Computed values

formula  space group  system  method  remark  result  experiment
S  P3221  -0.75% uniaxial strain along [0001]  r2SCAN+D3(BJ)  -  atomic volume 24 Å3/atom  unstrained S (Fddd): volume = 25.32 Å³/atom (diffraction)
YInGa<sub>2</sub>N<sub>4</sub>  I-4  -  r2SCAN  without LO-TO splitting  highest phonon wavenumber at q = 0 (without LO–TO splitting) 637 cm^-1  -
Sc<sub>3</sub>Cu<sub>4</sub>Si<sub>2</sub>  P-62m  -  PET-MAD-S 1.6 (machine-learned potential)  -  atomic volume 15 Å3/atom  -
WCo<sub>2</sub>Al<sub>3</sub>  P4/mmm  -  PET-OMAD-S (machine-learned potential)  -  elastic stiffness constant C<sub>44</sub> 138.5 GPa; Hill-averaged Poisson ratio 0.290; longitudinal sound velocity v<sub>l</sub> (polycrystalline) 6.038 km/s; isotropic aggregate V<sub>S</sub> 3.286 km/s; Θ<sub>D</sub> (elastic) 470.2 K  -